Computed values

AgSbSe3 (space group Pnma) | r2SCAN+rVV10 | calculated bandgap: 0.00 eV
In4Pd15Tm (space group P4/mmm) | r2SCAN | bulk modulus K: 157 GPa
Y5S2 (space group C2/c) | r2SCAN | E_f: -1.13 eV atom⁻¹
Zr4SiN2 (space group Cmcm), temperature: 1600 | PET-MAD, by classical dynamics at 300 K | linear thermal expansion coefficient at 300 K from molecular dynamics with a universal interatomic potential: 9.7 10⁻⁶/K
Mo2Nb3O12 (space group Pbcn) | r2SCAN | largest atomic magnetic moment: 0.71 Bohr magnetons | magnetization: 0.12 T | magnitude of the spin polarization at the Fermi level: 100 % | energy gain of the FM state over the most stable alternative spin configuration: 22 meV per magnetic atom
Pd2Th5 (space group C2/c) | LDA | total magnetic moment per atom: 0.00 μB/atom
Zn2K4Cs2O5(111) (space group P42/mnm) | r2SCAN | surface formation energy: 0.36 J/m2
Ba4NaSb3O12 (space group Im-3m) | r2SCAN+rVV10 | volume per atom: 14.1 Å^3/atom [expt.: volume = 14.18 Å³/atom (298 K, diffraction)]
AlGaSe3 (space group Cc) | DD-RSH-CAM with spin-orbit coupling | calculated bandgap: 2.92 eV
La2FeSn4 (space group Amm2), (001) surface | RPBE (remark: on the second side of (001), next to Fe, La and Sn) | RPBE dissociative adsorption energy of N2 (adjacent fragments): 0.28 eV
Zn6Gd2Ge3 (space group P-62m) | r2SCAN | density: 7.76 g/cm3 | formation energy ΔEcp relative to the most competing phases: -1 meV per atom | cohesive energy: 3.03 eV atom⁻¹ | total DOS at the Fermi energy: 0.14 per eV per atom
RhPd2 (space group P-3m1) | r2SCAN | volume per atom: 14.7 Å^3/atom
Ga2Co5Fe(001) (space group I4/mmm) | r2SCAN | surface formation energy: 2.09 J/m2
In2CuAsS2(001) (space group I-4m2) | r2SCAN | surface formation energy: 0.27 J/m2
CaNaBr3 (space group R-3) | r2SCAN+rVV10 | bulk modulus K: 24 GPa
GaTa2C MAX phase (space group P63/mmc) | PBEsol | density: 13.17 g/cm3 | formation energy ΔEcp relative to the most competing phases: -22 meV per atom | total DOS at the Fermi energy: 0.39 per eV per atom [expt.: density = 13.01 g/cm³ (X-ray diffraction)]